Computed values

With PBEsol, we obtain for a (101)-oriented surface of zirconium orthogermanate (I4<sub>1</sub>/a, #88) (8.8-Å-thick slab) a conduction band minimum below the vacuum level of 2.84 eV.
Calculations on a (001)-oriented surface of GaCo<sub>4</sub>Se<sub>8</sub> (F-43m, #216) (5.0-Å-thick slab) with r2SCAN yield a work function of 5.22 eV.
Calculations on a neutral Pd vacancy (site 2 of 5) in VCrPd14 (P4/mmm) (32-atom cell, from the pure elements) with PBEsol (remark: doubtful) yield a defect formation enthalpy ΔH<sub>f</sub> of 1.47 eV.
Calculations on neutral Al on the Ru site (AlRu) (next to 6 Al, 6 Ru and 2 Ta) in Al<sub>4</sub>Ru<sub>5</sub>Ta (P-1, #2) (30-atom supercell, referenced to the pure elements) with PBEsol yield a defect formation enthalpy ΔH<sub>f</sub> of 0.53 eV.
With r2SCAN, we obtain for a (100)-oriented surface of PtRh<sub>2</sub>Ru (I4/mmm, #139) (3.8-Å-thick slab) a work function of 5.33 eV.
Calculations on PbRh<sub>3</sub> (Fmmm, #69) with PBEsol (remark: doubtful: it relaxed to a cell whose proportions differ from the given one's by over 8%) yield an elastic constant C<sub>33</sub> of 298.6 GPa, an elastic constant C<sub>44</sub> of 88.01 GPa, a polycrystalline Poisson's ratio ν (Hill average) of 0.344, a polycrystalline longitudinal sound velocity of 4.758 km s⁻¹, a speed of sound (shear waves, polycrystal) of 2.321 km s⁻¹ and an elastic Debye temperature θ<sub>D</sub> of 311.3 K.
With r2SCAN, we obtain for a Cu atom occupying a Zn lattice site (CuZn) in PbZnBa (P6<sub>3</sub>/mmc, #194) (sublattice concentration 1/8) a unit-cell parameter a of 4.765 Å, a lattice parameter c of 9.976 Å, an average distance from the dopant site to its 3 nearest neighbors of 2.706 Å and a ΔV/V (per-atom volumes) of -1.177 %.
Calculations on Sn<sub>3</sub>CaSe<sub>4</sub> (Pm-3m, #221) with vdW-DF3-opt2 (remark: doubtful) yield a mixing energy relative to SnSe and CaSe in the Fm-3m structure of 1.519 meV/atom.
Calculations on a Ba atom occupying a K lattice site (BaK) (8-fold site) in NbK<sub>3</sub>O<sub>8</sub> (I-42m, #121) (sublattice concentration 1/12) with r2SCAN yield a total magnetic moment per cell of 1 Bohr magnetons and a largest atomic spin magnetic moment of 0.140 Bohr magnetons.
Calculations on W<sub>3</sub>VO<sub>8</sub> (Immm, #71) with r2SCAN yield a crystal density of 9.184 g cm⁻³, a nearest-neighbor distance averaged over all atoms of 1.960 Å, a unit-cell parameter a of 5.652 Å, a b of 6.816 Å, a lattice parameter c of 6.856 Å and an average distance between V and its 6 nearest neighbours of 2.014 Å.
With r2SCAN, we obtain for neutral In on the Ca site (InCa) in Sn<sub>2</sub>In<sub>3</sub>CoCa<sub>3</sub> (P-62m, #189) (cell size N<sub>atoms</sub> = 27) a density of states N(E) averaged over approximately E<sub>F</sub> ± 0.4 eV of 0.319 states/eV per atom.
With LDA, we obtain for a (11-20) film of RbNaTlBi (about 11 Å thick (on the ordered crystal's own axes), with In for the outermost Na) a conduction band minimum below the vacuum level of 3.36 eV.
With HISS, we obtain for the (110) surface of AgP3O8 (C2/m) (12.3 Å film) (remark: doubtful: it includes the strain energy of another functional's geometry) a specific surface energy of 1.49 J/m².
In experiments on GeTe2 (phase not stated), the optical gap is 0.82 eV (film, annealed at 100 °C, partly crystallised, Tauc plot). With HSE12, we obtain for a (110)-oriented surface of germanium ditelluride (I-42d, #122) (12.4-Å-thick slab) a calculated E<sub>gap</sub> of 0.80 eV.
With r2SCAN, we obtain for a Sr atom occupying a Sc lattice site (SrSc) in AlScLa<sub>2</sub>O<sub>6</sub> (P2<sub>1</sub>/c, #14) (sublattice concentration 1/4) a total magnetic moment per cell of 0.998 Bohr magnetons and a largest atomic spin magnetic moment of 0.114 Bohr magnetons.
With mTASK, we obtain for a Br atom occupying an O lattice site (BrO) (next to 1 Mg and 3 Nb) in Nb<sub>6</sub>Mg<sub>3</sub>O<sub>11</sub> (P-3m1, #164) (sublattice concentration 1/22) a calculated largest energy gap near the Fermi level of 0.826 eV and a calculated HOMO-LUMO gap of 0.000 eV.
Calculations on a (001)-oriented surface of CoSb2-type iridium dinitride (6.9-Å-thick slab) with r2SCAN yield a work function of 4.66 eV.
Calculations on a neutral Ga interstitial (Ga<sub>i</sub>) in AlGaBaS<sub>4</sub> (P4/nbm, #125) (cell size N<sub>atoms</sub> = 28) with PBEsol (remark: doubtful: the moment doesn't fit the electron count, so bands are partly filled on this k-mesh) yield a calculated largest energy gap near the Fermi level of 2.327 eV and a calculated HOMO-LUMO gap of 0.000 eV.
As measured, bulk La2Sb (I4/mmm) has a band gap of 0 eV (a metal, no gap). With HSE06, we obtain for a (100)-oriented surface of La<sub>2</sub>Sb (Pnma, #62) (10.3-Å-thick slab) a calculated E<sub>gap</sub> of 0.00 eV.
Calculations on a two-dimensional structure of CoMn<sub>2</sub>O<sub>6</sub> (P-31m, #162) (1L nanosheet) with HSE03 yield a largest atomic spin magnetic moment of 3.024 Bohr magnetons.
With HSE06, we obtain for a (110)-oriented surface of Ir<sub>4</sub>La<sub>8</sub>Ba (C2/m, #12) (12.3-Å-thick slab) (remark: doubtful: it includes the strain energy of another functional's geometry) a specific surface energy of 0.81 J/m².
With PBEsol, we obtain for the (100) surface of TlNbOF4 (C2) (13.9 Å film) a specific surface energy of 0.10 J/m².
Calculations on a neutral Hf vacancy in Hf2GaC (R-3m) (28-atom cell, from the pure elements) with PET-OMat-S (machine-learned potential) yield a defect formation enthalpy ΔH<sub>f</sub> of 4.63 eV.
With r2SCAN+rVV10, we obtain for FrK2NbO4 (I-42m) a calculated largest energy gap near the Fermi level of 4.242 eV and a calculated HOMO-LUMO gap of 4.242 eV.
With r2SCAN+rVV10, we obtain for a (010)-oriented surface of delta-manganese(II) orthogermanate (13.9-Å-thick slab) (remark: not the ground state) a specific surface energy of 1.41 J/m².
Calculations on the (001) surface of Ca2AgN (Cmcm) (9.8 Å film) with PBEsol yield a work function of 2.83 eV.
Calculations on Ga4BNP4 (Cm) with N12 yield a calculated largest energy gap near the Fermi level of 0.688 eV and a calculated HOMO-LUMO gap of 0.688 eV.
With rVV10, we obtain for a neutral Mo vacancy (site 3 of 4) in Mo4SSe2Te5 (Cm) (24-atom cell, from the pure elements) a defect formation enthalpy ΔH<sub>f</sub> of 2.93 eV.
Calculations on a Se atom occupying a P lattice site (SeP) (site 2 of 2) in In<sub>3</sub>PSb<sub>2</sub> (P3m1, #156) (sublattice concentration 1/6) with r2SCAN yield a calculated HOMO-LUMO gap of 0.000 eV.
With HSE12, we obtain for a neutral H interstitial defect (H<sub>i</sub>) in Ni<sub>4</sub>Pt (I4/m, #87) (cell size N<sub>atoms</sub> = 30) (remark: doubtful: the cells may be in different spin or electronic states, so their differences needn't come from the stated change) a density of states N(E) averaged over approximately E<sub>F</sub> ± 0.4 eV of 0.234 states/eV per atom, a degree of spin polarisation around E<sub>F</sub> of -21.33 %, a total magnetic moment per cell of 23.45 Bohr magnetons and a largest atomic spin magnetic moment of 1.292 Bohr magnetons.
With HSE06, we obtain for neutral Al on the As site (AlAs) (next to 1 Al and 3 Ga) in Al<sub>2</sub>Ga<sub>2</sub>N<sub>3</sub>As (P1, #1) (32-atom supercell, referenced to the pure elements) (remark: doubtful: it includes the strain energy of another functional's geometry) a defect formation enthalpy ΔH<sub>f</sub> of 2.86 eV.
With optB88-vdW, we obtain for neutral La on the Pt site (LaPt) (next to 1 Ir and 6 La) in Pt<sub>2</sub>CoIrLa<sub>6</sub> (R3, #146) (cell size N<sub>atoms</sub> = 30) a density of states N(E) averaged over approximately E<sub>F</sub> ± 0.4 eV of 0.947 states/eV per atom.